## cesium zinc phosphate (CsZnPO4) (space group Pna2_1, orthorhombic)
r2SCAN meta-GGA results
cell volume per atom: 16.8 Å3/atom
lab value: volume 16.83 Å³/atom (diffraction)

## Cl6TaTlXe (space group F-43m, cubic)
r2SCAN+rVV10 results
cell volume per atom: 29.8 Å3/atom

## ClCsF4 (space group Immm, orthorhombic)
r2SCAN+rVV10 results
cell volume per atom: 17.9 Å3/atom

## Tm5Al3 (space group I4/mcm)
r2SCAN meta-GGA results
cell volume per atom: 24.7 Å3/atom